Simulation summary

| Crystal | Space group | Case | Theory | Remark | Result | observed |
|---|---|---|---|---|---|---|
| NbW3S3Se5 | P3m1 | - | HSE12 | - | average DOS within approximately ±0.4 eV of the Fermi level 0.199 states/eV per atom | - |
| HfCoSi$_{2}$ | Cmcm | - | PET-OMat-S (machine-learned potential) | - | Hill shear modulus 57.24 GPa; E$_{Hill}$ 153.9 GPa; ν$_{H}$ 0.345; aggregate compressional wave velocity V$_{P}$ 5.354 km s⁻¹; v$_{t}$ (polycrystal) 2.607 km s⁻¹; Θ$_{D}$ (elastic) 357.9 K | - |
| Sr$_{2}$CdO$_{3}$ (10$\bar{1}$0) | P$\bar{3}$m1 | 15.4 Å thin film | HSE06 hybrid DFT | doubtful: the cells may differ in a second way, such as a distortion that only some of them made, so their differences needn't come from the stated change | surface formation energy 1.24 J m⁻² | - |
| Pb$_{4}$GeTe$_{5}$ (110) | I4 | 21.3 Å thin film | HSEsol | - | E$_{vac}$ − E$_{VBM}$ 4.76 eV | - |
| Zn$_{2}$SnSiP$_{4}$ | I$\bar{4}$ | Ge-on-Si substitution, substituted fraction x = 1/5 | optB86b-vdW | - | computed widest DOS gap near the Fermi level E$_{F}$ 1.238 eV; computed gap between the highest occupied and lowest unoccupied levels 1.238 eV | - |
| Hf$_{3}$Si$_{3}$N$_{8}$ | C2 | In-on-Si substitution (site 2 of 2), substituted fraction x = 1/6 | DFT (PBEsol) | - | substitution energy E$_{sub}$ 2.35 eV | - |
| Ba$_{5}$SbP$_{2}$ | Fmmm | Te-on-P substitution, substituted fraction x = 1/8 | r2SCAN+SOC | - | average DOS within approximately ±0.4 eV of the Fermi level 0.577 states/eV per atom | - |
| wolframite-type nickel molybdate | - | - | HSEsol | not the ground state | computed widest DOS gap near the Fermi level E$_{F}$ 2.727 eV; computed gap between the highest occupied and lowest unoccupied levels 2.727 eV; max. atomic spin moment m$_{s}$ 1.723 Bohr magnetons | band gap 1.7 eV (polycrystal, 295 K, optical reflectance edge); NiMoO4 (C2/m): ordered moment 1.45 μB (for Ni, 1.5 K, neutron powder diffraction) |
| MoNiB$_{2}$ | P2$_{1}$/m | - | r2SCAN meta-GGA | - | average DOS within approximately ±0.2 eV of the Fermi level 0.246 states/eV per atom | - |
| Zr2S3Se | Pmn21 | - | rVV10 | - | wavenumber of the lowest-lying optical phonon at the Brillouin zone centre (negative if imaginary) 21.29 cm-1 | - |
| Zr$_{2}$Nb$_{2}$Fe$_{4}$AsP$_{3}$ | Pm | - | HSE06 hybrid DFT | - | average DOS within approximately ±0.4 eV of the Fermi level 0.409 states/eV per atom | - |
| CuGePS (11$\bar{2}$0) | R3m | 7.5 Å thin film | HISS | - | computed electronic band gap 1.44 eV | - |
| MgRuFeP$_{2}$ | I$\bar{4}$m2 | neutral Fe on the Mg site, simulation box of 25 atoms | LAK | doubtful | average DOS within approximately ±0.4 eV of the Fermi level 0.462 states/eV per atom; degree of spin polarisation around E$_{F}$ -12.21 %; cell spin magnetic moment 5.858 Bohr magnetons; max. atomic spin moment m$_{s}$ 3.361 Bohr magnetons | - |
| Cd7Se3Te4 | R3m | - | HSE06 hybrid DFT | - | computed widest DOS gap near the Fermi level E$_{F}$ 1.039 eV; computed gap between the highest occupied and lowest unoccupied levels 1.039 eV | - |
| VPd3Cu2 | P4/mmm | (101) surface, 13.2 Å film | r2SCAN+SOC | - | work function Φ 4.50 eV | - |
| ZrTiPd14 | P4/mmm | neutral Pd vacancy (site 5 of 5), 32-atom cell | HSE06 hybrid DFT | - | average DOS within approximately ±0.4 eV of the Fermi level 0.528 states/eV per atom | - |
| chalcopyrite copper gallium diselenide | - | W-on-Cu substitution, substituted fraction x = 1/10 | r2SCAN meta-GGA | - | unit cell dimension a 5.632 Å; unit-cell edge length c 11.22 Å; ⟨d⟩ from the doped site to its 4 NNs 2.421 Å; per-atom volume change ΔV/V$_{0}$ 1.975 % | - |
| Ag$_{2}$Cu$_{5}$ (100) | I4/mmm | 6.9 Å thin film | DFT (PBEsol) | - | computed electronic band gap 0.00 eV | - |
| CdZnSiGeAs$_{4}$ | I$\bar{4}$ | - | PET-OMat-S (machine-learned potential) | - | E$_{form}$ -0.12 eV per atom | - |
| In$_{2}$S$_{3}$ (indium sulfide) | Pbam | - | r2SCAN+D3(BJ)-ATM | - | average volume per atom 24.2 Å³ per atom | In2S3 (R-3c): volume 21.83 Å³/atom (diffraction) |
| Hf$_{4}$In$_{2}$BN | P$\bar{3}$m1 | Zn-on-In substitution, substituted fraction x = 1/8 | r2SCAN meta-GGA | - | average DOS within approximately ±0.4 eV of the Fermi level 0.368 states/eV per atom | - |
| Sc$_{4}$PdGa$_{3}$ | Pmm2 | neutral C in an interstitial position, 32-atom supercell, elemental reference states | r2SCAN meta-GGA | - | energy of formation -0.18 eV | - |
| Y$_{2}$ScGe$_{2}$ (100) | P4/mbm | 10.9 Å thin film | PET-OMAD-S (machine-learned potential) | - | surface formation energy 1.45 J m⁻² | - |
| Hf2Zr2VS10 | C2/m | neutral Hf-on-Zr antisite, 30-atom cell | HSE06+D3(BJ) | doubtful: the cells may differ in a second way, such as a distortion that only some of them made, so their differences needn't come from the stated change | average DOS within approximately ±0.4 eV of the Fermi level 0.018 states/eV per atom | - |